Computed values

CdSn4Se5 [I4/m], (001) in-plane biaxial strain of -0.75% by PBEsol → a-axis lattice constant 9.225 Å, c-axis length 5.919 Å, density 6.475 g/cm³, ⟨dNN⟩ 2.854 Å, distance from tin to the closest atom in its first coordination shell 2.899 Å, maximum first-shell bond length around tin 3.046 Å
VPd5Te [P4/mmm], -0.75% uniaxial strain parallel to [001] by r²SCAN → N(E) within ~0.4 eV of EF 0.719 states/eV per atom, maximum local spin moment 1.898 μB
MoN [P63/mmc], (11-20) in-plane biaxial strain of -0.5% by PBEsol → cell volume per atom 9.7 Å3/atom; vs measured: unstrained MoN (P63mc): volume 10.01 Å³/atom (diffraction)
Ti4Pt2Si3Ge [Amm2] by MACE-MPA-0 (machine-learned potential) (remark: without LO-TO splitting) → highest-frequency Γ mode without LO–TO splitting 356 cm⁻¹
Ga4In3P5As2 [R3m], +3% (0001) biaxial strain, out-of-plane dimension fixed by r²SCAN → strain energy Es 21.79 meV per atom, ⟨σ∥⟩ (tension positive) 4.667 GPa
CdZrF6 [R-3] by PET-MAD-S 1.6 (machine-learned potential) (remark: doubtful: it relaxed to a cell whose proportions differ from the given one's by over 8%) → heat of formation -3.46 eV per atom
FrCs3H4O4 [Cm] by HSE06 → calculated band gap 4.95 eV
Rh2AgGe [P4/mmm], P4/mmm ordered phase, 33% dissimilar pairs by SevenNet-l3i5 (machine-learned potential) → ΔE relative to the Fm-3m configuration -72.69 meV per atom
ZnIn2GeO6 [R3] by HSE06 → calculated band gap 3.25 eV
ZnSnGeO5 [C2/c] by r²SCAN → average electron effective mass 0.28 mₑ
TiAgPtAl [I-4m2], same cell size and shape as TiCoPtAl by HSE06 → N(E) within ~0.2 eV of EF 0.171 states/eV per atom, Fermi velocity averaged over the Fermi surface 2.914 10⁵ m/s
RbRuO3 [P21/c], same cell size and shape as KRuO3 by r2SCAN0 (remark: doubtful) → calculated band gap 3.24 eV
PbZrS3 [Pm-3m] by LDA (remark: doubtful) → hole conductivity effective mass (directional harmonic mean) 0.747 mₑ
Zn4NiCuGa2 [P4/mmm] by PBEsol → N(E) within ~0.2 eV of EF 0.328 states/eV per atom
MnNi5 [P-62m] by LDA → net magnetization 0.90 μB per atom
TiIn7 [Fm-3m] by r²SCAN → cell volume per atom 23.5 Å3/atom
HfPt2S2Se4 [P-3m1], same cell size and shape as TiPt2S2Se4 by N12-SX → calculated Eg (direct) 1.198 eV
V5ZnC2 [Immm] by PBEsol → B0 226 GPa
Sc6CuAuAl4 [I4/mmm] by r2SCAN+rVV10 → cell volume per atom 18.8 Å3/atom
half-Heusler URhSb by PBEsol → c12 96.52 GPa, c44 31.78 GPa, maximum local spin moment 1.828 μB, polycrystalline Poisson's ratio ν (Hill average) 0.364, longitudinal wave velocity of the polycrystalline aggregate 4.058 km s⁻¹, aggregate shear-wave velocity VS 1.875 km s⁻¹
CsRbK2Cl4 [P2/m] by AM05 (remark: doubtful) → hole conductivity effective mass (directional harmonic mean) 1.950 mₑ
Au3Ag4Pd2In3 [P3m1] by SevenNet-l3i5 (machine-learned potential) → heat of formation -0.06 eV per atom
Mn3FeCo4 [P4/mmm] by PBEsol → shear modulus (VRH average) 115.7 GPa, Hill Young's modulus EH 295.4 GPa, c11 335.7 GPa, c12 163.2 GPa, c13 162.7 GPa, c33 334.3 GPa
C6H12N2S4 [P-1] by r2SCAN+D3(BJ) → a-axis lattice constant 5.691 Å, lattice parameter b 6.500 Å, c-axis length 7.527 Å, density 1.592 g/cm³, ⟨dNN⟩ 1.204 Å, distance from hydrogen to the closest atom in its first coordination shell 1.030 Å